DFT results

PbCdSeTe (R3m, No. 160), uniaxial [11$\bar{2}$0] strain of +3% by r2SCAN => lattice constant a 4.333 Å, lattice constant c 20.97 Å, density 7.544 g/cm³, mean distance to the nearest neighbour 2.945 Å, shortest distance from Pb to its first shell of neighbours 3.078 Å, longest distance from Pb to its first shell of neighbours 3.239 Å
PbSb$_2$O$_6$ (R$\bar{3}$m, No. 166), at 1.5 gigapascals by PBE => lattice constant a 10.53 Å, lattice constant c 11.24 Å, density 7.567 g/cm³, mean distance to the nearest neighbour 2.061 Å, shortest distance from Pb to its first shell of neighbours 2.418 Å, longest distance from Pb to its first shell of neighbours 2.823 Å
Cs$_2$HgS$_2$ (Pbam, No. 55), (010) in-plane biaxial strain of -1.2% by PBEsol => lattice constant a 7.823 Å, lattice constant b 10.22 Å, lattice constant c 4.469 Å, density 4.932 g/cm³, mean distance to the nearest neighbour 2.801 Å, shortest distance from Cs to its first shell of neighbours 3.540 Å
ordered SnS$_{1.25}$Se$_{0.75}$ (Cm, No. 8), (001) in-plane biaxial strain of -2% by PBEsol => lattice constant a 12.51 Å, lattice constant b 7.400 Å, lattice constant c 7.371 Å, density 5.111 g/cm³, mean distance to the nearest neighbour 2.597 Å, shortest distance from Sn to its first shell of neighbours 2.562 Å
ScGaBi$_2$O$_6$ (R3, No. 146) by PBE => lattice constant a 5.686 Å, lattice constant c 14.32 Å, density 7.809 g/cm³, mean distance to the nearest neighbour 2.075 Å, shortest distance from Sc to its first shell of neighbours 2.053 Å, longest distance from Sc to its first shell of neighbours 2.217 Å
HfMoN$_2$ (P$\bar{6}$m2, No. 187), (0001) in-plane biaxial strain of +2% by PBEsol => lattice constant a 3.035 Å, lattice constant c 5.425 Å, density 11.61 g/cm³, mean distance to the nearest neighbour 2.198 Å, shortest distance from Mo to its first shell of neighbours 2.179 Å, longest distance from Mo to its first shell of neighbours 2.179 Å
Zr$_2$Fe$_3$Ga (P6$_3$/mmc, No. 194) by PBE => lattice constant a 5.018 Å, lattice constant c 8.190 Å
CdZn$_4$S$_4$Te (R3m, No. 160), (0001) in-plane biaxial strain of -1% by PBE => lattice constant a 3.979 Å, lattice constant c 49.87 Å, density 4.588 g/cm³, mean distance to the nearest neighbour 2.400 Å, shortest distance from Zn to its first shell of neighbours 2.337 Å, longest distance from Zn to its first shell of neighbours 2.655 Å
LaGdV2O6 (P4/mmm) by PBE (remark: not the ground state) => lattice constant a 3.875 Å, lattice constant c 7.730 Å, density 7.069 g/cm³, mean distance to the nearest neighbour 2.090 Å
ReMo₂WS₈ (P3m1, no. 156), (0001) in-plane biaxial strain of -2% by PBE+D3(BJ) => lattice constant a 3.086 Å, lattice constant c 24.30 Å, density 6.782 g/cm³, mean distance to the nearest neighbour 2.393 Å, shortest distance from Re to its first shell of neighbours 2.400 Å, longest distance from Re to its first shell of neighbours 2.402 Å
ordered HfBr$_{1.5}$Cl$_{1.5}$ (Cm, No. 8), (001) in-plane biaxial strain of -1% by PBE+D3(BJ) => lattice constant a 5.976 Å, lattice constant b 10.81 Å, lattice constant c 6.398 Å, density 5.649 g/cm³, mean distance to the nearest neighbour 2.534 Å, shortest distance from Cl to its first shell of neighbours 2.460 Å
Cd2TiSnO6 (R3), -1% biaxial strain in the (0001) plane by r2SCAN => lattice constant a 5.334 Å, lattice constant c 15.12 Å, density 6.518 g/cm³, mean distance to the nearest neighbour 2.021 Å, shortest distance from Sn to its first shell of neighbours 2.025 Å, longest distance from Sn to its first shell of neighbours 2.116 Å
ZrSi (Cmmm) by LDA => lattice constant a 3.843 Å, lattice constant b 4.612 Å, lattice constant c 3.847 Å, density 5.811 g/cm³, mean distance to the nearest neighbour 2.719 Å; vs experiment: ZrSi (B27 orthorhombic, Pnma): density 5.56 g/cm³
HfTi5N6 (P-1), +1.2% biaxial strain in the (100) plane by r2SCAN => lattice constant a 3.073 Å, lattice constant b 6.142 Å, lattice constant c 6.771 Å, density 6.888 g/cm³, mean distance to the nearest neighbour 2.097 Å, shortest distance from Hf to its first shell of neighbours 2.168 Å
Pt$_3$IrAl$_4$ (R3, No. 146) by PBEsol => lattice constant a 6.883 Å, lattice constant c 8.376 Å, density 12.83 g/cm³, mean distance to the nearest neighbour 2.565 Å, shortest distance from Pt to its first shell of neighbours 2.575 Å, longest distance from Pt to its first shell of neighbours 3.026 Å
MgZrO$_3$ (Amm2, No. 38) by LDA => lattice constant a 3.850 Å, lattice constant b 5.615 Å, lattice constant c 6.348 Å, density 3.958 g/cm³, mean distance to the nearest neighbour 1.942 Å
O1-NiO$_2$ by PBE+D3(BJ) => lattice constant a 2.818 Å, lattice constant c 4.390 Å, density 4.988 g/cm³, mean distance to the nearest neighbour 1.881 Å, shortest distance from Ni to its first shell of neighbours 1.881 Å, longest distance from Ni to its first shell of neighbours 1.881 Å
ordered FeGe$_{0.25}$Si$_{0.75}$ (R3, No. 146), (0001) in-plane biaxial strain of -2% by PBEsol => lattice constant a 6.173 Å, lattice constant c 7.886 Å, density 7.279 g/cm³, mean distance to the nearest neighbour 2.271 Å, shortest distance from Fe to its first shell of neighbours 2.256 Å, longest distance from Fe to its first shell of neighbours 2.783 Å
α-B$_6$O, uniaxial [0001] strain of -3% by r2SCAN => lattice constant a 5.389 Å, lattice constant c 11.91 Å, density 2.689 g/cm³, mean distance to the nearest neighbour 1.565 Å, shortest distance from O to its first shell of neighbours 1.495 Å, longest distance from O to its first shell of neighbours 1.495 Å; vs experiment: unstrained B6O (B4C type, R-3m): density 2.65 g/cm³ (powder, calculated from cell for B12O2, X-ray density); unstrained B6O (rhombohedral, alpha-boron related, R-3m): a = 5.385, c = 12.32 Å (hexagonal setting, powder X-ray diffraction)
Ba$_4$MgZnAs$_4$ (I222, No. 23) by PBE => lattice constant a 6.677 Å, lattice constant b 7.067 Å, lattice constant c 13.60 Å, density 4.860 g/cm³, mean distance to the nearest neighbour 2.927 Å, shortest distance from As to its first shell of neighbours 2.642 Å
ordered Ga$_{0.2}$Al$_{0.8}$As (Imm2, No. 44), uniaxial [001] strain of -0.5% by LDA => lattice constant a 3.998 Å, lattice constant b 19.97 Å, lattice constant c 5.605 Å, density 4.098 g/cm³, mean distance to the nearest neighbour 2.438 Å, shortest distance from Al to its first shell of neighbours 2.441 Å
NaPO$_3$ (R$\bar{3}$c, No. 167), (0001) in-plane biaxial strain of -1.5% by r2SCAN => lattice constant a 5.259 Å, lattice constant c 16.34 Å, density 2.596 g/cm³, mean distance to the nearest neighbour 1.650 Å, shortest distance from P to its first shell of neighbours 1.478 Å, longest distance from P to its first shell of neighbours 1.478 Å; vs experiment: unstrained NaPO3 (amorphous): density 2.51 g/cm³ (melt-quenched glass)
ordered Cd$_{0.8}$Zn$_{0.2}$Se (I$\bar{4}$m2, No. 119) by r2SCAN => lattice constant a 4.257 Å, lattice constant c 30.44 Å, density 5.478 g/cm³, mean distance to the nearest neighbour 2.602 Å, shortest distance from Zn to its first shell of neighbours 2.493 Å, longest distance from Zn to its first shell of neighbours 2.493 Å
lanarkite-type Pb$_2$MoO$_5$ by r2SCAN => lattice constant a 14.25 Å, lattice constant b 5.821 Å, lattice constant c 7.359 Å, density 7.008 g/cm³, mean distance to the nearest neighbour 1.975 Å, β of the conventional cell 113.5 °; vs experiment: a = 14.217, b = 5.787, c = 7.329 Å (powder X-ray diffraction, on the paper's own axes), density 7.1 g/cm³ (single crystal)